Simulation summary

X2-Y2SiO5 (C2/c) / r2SCAN / mean atomic volume 13 Å³ per atom [experiment: volume 13.32 Å³/atom (diffraction)]
In<sub>2</sub>SiF<sub>6</sub> (C2/m, monoclinic) / r2SCAN / mean atomic volume 16 Å³ per atom
intermetallic Y<sub>2</sub>Co<sub>3</sub>Ga (R-3m, rhombohedral) / r2SCAN / mean atomic volume 17 Å³ per atom
intermetallic TiPt<sub>2</sub>Cd (Pmmn, orthorhombic) / r2SCAN / mean atomic volume 16 Å³ per atom
Zr2CO (R-3m) / r2SCAN / mean atomic volume 13 Å³ per atom
L10 Ni<sub>2</sub>FeGa / r2SCAN / mean atomic volume 12 Å³ per atom
NaLaY<sub>6</sub>Zr<sub>2</sub>N<sub>10</sub> (P-6m2, hexagonal) / r2SCAN / mean atomic volume 14 Å³ per atom
Cs<sub>2</sub>ZnTe<sub>2</sub> (cesium zinc telluride) (Ibam, orthorhombic) / r2SCAN / mean atomic volume 43 Å³ per atom
Sr<sub>2</sub>HfTiO<sub>6</sub> (strontium hafnium titanium oxide) (P2<sub>1</sub>/c, monoclinic) / r2SCAN / mean atomic volume 13 Å³ per atom
PdIn2O4 (P21/c) / r²SCAN+rVV10 / mean atomic volume 12 Å³ per atom
Ba<sub>3</sub>RuO<sub>6</sub> (barium ruthenium oxide) (P2<sub>1</sub>/c, monoclinic) / r²SCAN+rVV10 / mean atomic volume 16 Å³ per atom
Ta7S12 (P-31m) / r²SCAN+rVV10 / mean atomic volume 18 Å³ per atom
Ce<sub>16</sub>Cu<sub>2</sub>Zr<sub>3</sub>O<sub>40</sub> (cerium copper zirconium oxide) (P-4, tetragonal) / r2SCAN / mean atomic volume 13 Å³ per atom
CaGdLuO<sub>4</sub> (calcium gadolinium lutetium oxide) (Imma, orthorhombic) / r2SCAN / mean atomic volume 16 Å³ per atom
CsCu<sub>2</sub>PaSe<sub>4</sub> (cesium copper protactinium selenide) (Amm2, orthorhombic) / r2SCAN / mean atomic volume 30 Å³ per atom
rhombohedral Tm<sub>2</sub>(CN<sub>2</sub>)<sub>3</sub> / HSE06 / mean atomic volume 16 Å³ per atom
CaHf<sub>4</sub>CN<sub>4</sub> (R-3m, rhombohedral) / PBEsol / mean atomic volume 12 Å³ per atom
CuAlGe<sub>2</sub>N<sub>4</sub> (Pc, monoclinic) / r2SCAN / mean atomic volume 11 Å³ per atom
intermetallic Ni<sub>5</sub>Pd<sub>4</sub> (Immm, orthorhombic) / r2SCAN / mean atomic volume 13 Å³ per atom
Cd<sub>4</sub>(OH)S<sub>3</sub>Cl (P2<sub>1</sub>/m, monoclinic) / r²SCAN+rVV10 / mean atomic volume 21 Å³ per atom
ordered Mg<sub>0.5</sub>Hg<sub>0.5</sub>Se (R-3m, rhombohedral) / r2SCAN / mean atomic volume 28 Å³ per atom
MgCo10Zn4Si5 (I4/m) / r2SCAN / mean atomic volume 11 Å³ per atom
VBe<sub>2</sub>C<sub>2</sub> (vanadium beryllium carbide) (P-3m1, trigonal) / r2SCAN / mean atomic volume 8 Å³ per atom
BaCd<sub>4</sub>Al<sub>12</sub>S<sub>21</sub> (barium cadmium aluminum sulfide) (Fmm2, orthorhombic) / r2SCAN / mean atomic volume 23 Å³ per atom
La<sub>2</sub>BN<sub>3</sub> (C2/m, monoclinic) / PBEsol / mean atomic volume 14 Å³ per atom
intermetallic Co<sub>3</sub>NiPt<sub>5</sub> (C2, monoclinic) / r2SCAN / mean atomic volume 14 Å³ per atom
intermetallic HfRh<sub>2</sub>Pt<sub>6</sub> (P-31m, trigonal) / r2SCAN / mean atomic volume 15 Å³ per atom
NbBBi (Cmcm) / r2SCAN / mean atomic volume 18 Å³ per atom
ordered In<sub>0.5</sub>Al<sub>0.5</sub>P (P-4m2, tetragonal) / r²SCAN+rVV10 / mean atomic volume 23 Å³ per atom
Sc<sub>2</sub>InB<sub>3</sub> (scandium indium boride) (P-3m1, trigonal) / r2SCAN / mean atomic volume 13 Å³ per atom
intermetallic TiW<sub>4</sub> (I4/mmm, tetragonal) / r2SCAN / mean atomic volume 16 Å³ per atom
Li<sub>2</sub>Pt<sub>2</sub>Ti<sub>2</sub>O<sub>9</sub> (lithium platinum titanium oxide) (P-3c1, trigonal) / r2SCAN / mean atomic volume 10 Å³ per atom